DFT results

triclinic Ag2ZnSnS2Te2 (P1, #1); DFT (PBEsol); V/N: 26.6 A^3/atom
triclinic C10H18Br2N4S2Sn (P-1, #2); rVV10; V/N: 11.2 A^3/atom; vs experiment: volume = 11.75 Å³/atom (293 K, diffraction)